compound	symmetry	case	theory	remark	result	lab value
MoSeTe	P63mc, No. 186	sheet, 4-layer slab	LDA	doubtful: the k-points may have missed a band edge, or a crossing of bands	ionization energy 3.7 eV	-
RhSn	P213	(001) surface, 7.7 Å film	PBE	-	electronic density of states near the Fermi level (within about 0.2 eV) 0.619 states/eV per atom	-
PtNiCuZn(110) surface	Pmm2, No. 25	thickness t = 8.7 Å	PET-OMat-S (machine-learned potential)	-	specific surface energy 1.3 J/m2	-
Sc2Ge4TaNbO16	C2, No. 5	-	SevenNet-l3i5+D3(BJ) (machine-learned potential)	-	polycrystalline shear wave velocity 3.436 km/s; θ_D^el 530.2 K	-
HfTiSe2Te2	P2/m	-	PBE+D3(BJ)	-	mean spacing of neighbouring layers 6.292 angstrom	-
CuIn2Al3O8	P1, No. 1	Hg at the In position (site 2 of 2), substituted fraction x = 1/4	r2SCAN	doubtful: it includes the strain energy of another functional's geometry	substitution energy E_sub 2.8 eV	-
CaGa2	-	(10-10) film, about 8 Å thick, with Al for the outermost Ga	LDA	-	calculated energy band gap 0.0 eV	-
Sc2O3	P-3m1	(0001) surface, 11.1 Å film	PBEsol	-	electron affinity (EA) 3.1 eV	-
SnSi3C4	P3m1, No. 156	with -1.5% equibiaxial strain parallel to (0001) in the ordered crystal's frame	PBE0@PBE	-	calculated widest band gap in the vicinity of the Fermi level 2.376 eV; calculated energy gap between occupied and unoccupied states 2.376 eV	-
GaAlN2	R3m, No. 160	-	PBEsol	-	unit cell dimension a 3.138 angstrom; unit-cell edge length c 15.37 angstrom	-
orthorhombic CuSe2(110) surface	-	thickness t = 7.9 Å	r2SCAN	doubtful: it includes the strain energy of another functional's geometry	specific surface energy 0.5 J/m2	-
CuAlHf2O6	R3, No. 146	-	MACE-MPA-0 (machine-learned potential)	-	elastic tensor component C44 59.35 GPa; maximum zone-centre phonon frequency ω_max of the modelled cell 668.4 1/cm; Poisson's ratio (Hill) 0.322; longitudinal sound speed in the polycrystalline material 5.677 km/s; polycrystalline shear wave velocity 2.909 km/s; θ_D^el 432.5 K	-
TiCuAl3(11-20) surface	P3m1, No. 156	thickness t = 8.3 Å	PBEsol	-	nearest-neighbor distance averaged over all atoms 2.544 angstrom; film thickness t from the outermost nuclear positions 6.361 angstrom; closest atom–atom distance 2.457 angstrom	-
diamond cubic Si	-	substitutional In, substituted fraction x = 1/54	PBEsol	doubtful	M_tot per cell 0.205 μB; maximum local spin moment 0.020 μB	-
Cr2In(110) surface	I4/mmm, No. 139	thickness t = 4.3 Å	r2SCAN	-	vacuum work function 4.8 eV	-
Cd2V2O7	C2/m	-	PBE	-	cell volume per atom 15 Å³ per atom	Cd2V2O7 (P-1): volume 12.79 Å³/atom (296 K, diffraction)
rock-salt TiN	Fm-3m, No. 225	-	LDA	-	electronic density of states near the Fermi level (within about 0.2 eV) 0.408 states/eV per atom; mean Fermi velocity ⟨v_F⟩ 7.212 10⁵ m/s	-
Na2SO4-III	-	neutral Na-site vacancy (4-fold site), 28-atom host supercell, chemical potentials taken from the elemental phases	r2SCAN	doubtful: it includes the strain energy of another functional's geometry	E_form 5.3 eV	-
ZrAlC2	P4/mmm	(110) surface, 6.8 Å film	PBEsol	-	vacuum work function 4.3 eV	-
MgYAg	P-62m, No. 189	-	PBEsol	-	cell volume per atom 23 Å³ per atom	volume 23.37 Å³/atom (diffraction)
C54 TiSi2	-	-	PBE	-	unit cell dimension a 4.803 angstrom; length of lattice vector b 8.263 angstrom; unit-cell edge length c 8.567 angstrom; ρ_calc 4.064 g/cm^3; nearest-neighbor distance averaged over all atoms 2.542 angstrom; closest atom–atom distance 2.534 angstrom	a = 4.8, b = 8.27, c = 8.55 Å (quoted from Rosenkranz and Frommeyer, on the paper's own axes), density 4.02 g/cm³ (orthorhombic, 293 K)
Ni2GeSi(100) surface	P21, No. 4	thickness t = 14.0 Å	revPBE	doubtful: it includes the strain energy of another functional's geometry	specific surface energy 0.5 J/m2	-
ZnSiN2	R3m	neutral N vacancy (next to 1 Si), 28-atom cell	PBE+D4+U	-	maximum local spin moment 0.130 μB	-
HfNiGe2(100) surface	Pmn21, No. 31	thickness t = 3.9 Å	PBE	doubtful: it includes the strain energy of another functional's geometry	specific surface energy 1.1 J/m2	-
layered hexagonal AlN(0001) surface	-	thickness t = 18.8 Å	PBEsol	doubtful: it includes the strain energy of another functional's geometry	specific surface energy 1.0 J/m2	-
GeSi6C6Sn	Cm, No. 8	neutral Si-site vacancy (site 3 of 6), 42-atom supercell	r2SCAN	-	electronic density of states near the Fermi level (within about 0.4 eV) 0.168 states/eV per atom	-
Li3PS2Se2	P-421m	neutral Li-on-Se antisite, 32-atom cell, from the pure elements	PBE	-	E_form 0.8 eV	-
MgFeF4	Cmmm	-	PBEsol	-	unit cell dimension a 6.665 angstrom; length of lattice vector b 6.809 angstrom; unit-cell edge length c 3.023 angstrom	-
SnSi4C5	R3m	Al substituting for Si (site 4 of 4), 1 in 16	PET-MAD-S 1.6 (machine-learned potential)	-	substitution energy E_sub 0.7 eV	-
Fe2CoNi	P4/mmm	-	MS2	-	electronic density of states near the Fermi level (within about 0.4 eV) 0.888 states/eV per atom; spin polarisation near the Fermi level -66.12 %; maximum local spin moment 2.886 μB	-
GaAl5PSb4As	Pm	-	PBE	-	ρ_calc 4.046 g/cm^3; nearest-neighbor distance averaged over all atoms 2.546 angstrom; unit cell dimension a 7.377 angstrom; length of lattice vector b 4.257 angstrom; unit-cell edge length c 10.42 angstrom; cell angle beta (conventional cell) 90.00 deg	-
CoPt2Ni(110) surface	Pmmm, No. 47	thickness t = 8.7 Å	PBE	-	electronic density of states near the Fermi level (within about 0.2 eV) 1.279 states/eV per atom; spin polarisation near the Fermi level -58.68 %; maximum local spin moment 2.002 μB	-